Simulation summary

At the SevenNet-0 (machine-learned potential) level, CdHgSe2 (P-4m2) shows a volume of 30.5 Å³/atom.

At the PBEsol level, In2GaBi3 (C222) (+0.8% biaxial strain in the (100) plane) shows a volume of 28.3 Å³/atom.

At the PET-OMAD-S (machine-learned potential) level, tetragonal CaTiO3 (P4mm) (remark: doubtful: it relaxed to a cell whose proportions differ from the given one's by over 8%) shows a volume of 11.7 Å³/atom. In the lab, CaTiO3 (Pnma) shows a volume of 11.18 Å³/atom (diffraction).

At the PET-OMat-S (machine-learned potential) level, rhombohedral BiFeO3 (R3c) (-1% biaxial strain in the (10-10) plane) (remark: not the ground state) shows a volume of 12.8 Å³/atom. When unstrained BiFeO3 (R3c) is measured, the volume is 12.46 Å³/atom (298 K, diffraction).

At the SevenNet-0 (machine-learned potential) level, tetragonal ordered W0.5Mo0.5O3 (P4/mmm) shows a volume of 14.3 Å³/atom.

According to PET-OMat-S (machine-learned potential), orthorhombic Ti2SiGeO8 (Imm2) (-1% biaxial strain in the (001) plane) has a volume of 9.7 Å³/atom.

At the GFN1-xTB (tight binding) level, trigonal ordered AlP0.5As0.5 (P3m1) (+2.4% biaxial strain in the (0001) plane) shows a volume of 22.2 Å³/atom.

At the LDA level, trigonal Al2InGaO6 (P-3m1) (+1.5% uniaxial strain along [0001]) shows a volume of 10.1 Å³/atom.

At the PBE level, SrCaRu2O6 (I-42m) (-1.5% biaxial strain in the (100) plane) shows a volume of 11.9 Å³/atom.

At the vdW-DF level, 1T-FeCl2 (P-3m1) shows a volume of 22.8 Å³/atom. Experiment gives FeCl2 (R-3m) a volume of 21.91 Å³/atom (diffraction).

At the PBEsol level, trigonal ordered In0.5Al0.5N (P3m1) shows a volume of 13.0 Å³/atom.

At the rSCAN level, tetragonal ordered Cd0.8Mg0.2Se (I-4m2) shows a volume of 28.3 Å³/atom.